Calculated properties

LiC (Immm) | optB88-vdW | calculated direct gap Eg,dir: 3.659 eV
2H-SnS2 (P-3m1), sheet, 1 monolayer | LDA (VWN) | calculated direct gap Eg,dir: 1.662 eV [lab value: bulk SnS2 (P-3m1): smallest direct gap 2.88 eV (optical measurement)]
InYAl2N4 (P3m1), (11-20) surface, 8.5 Å film | DFT (r2SCAN) | calculated direct gap Eg,dir: 1.651 eV
K4NaCl5 (I4/m), (0 0 1) slab, film 12.3 angstroms in thickness | HSE06@PBE | calculated direct gap Eg,dir: 6.274 eV
ScAlP2 (P3m1), (11-20) slab, film 8.0 angstroms in thickness | DFT (PBEsol) | calculated direct gap Eg,dir: 1.388 eV
InAlPAs (R3m) | HSE06@PBE | calculated direct gap Eg,dir: 1.294 eV
scheelite-type ZrSiO4, (0 0 1) slab, film 10.6 angstroms in thickness | hybrid DFT (HSE06) | calculated direct gap Eg,dir: 5.770 eV
SrCuO2 (Cmcm), (0 0 1) slab, film 7.8 angstroms in thickness | PBE+D3(BJ) | calculated direct gap Eg,dir: 0.639 eV [lab value: bulk SrCuO2 (Cmcm): band gap 1.42 eV (single crystal, 300 K, polarized absorption)]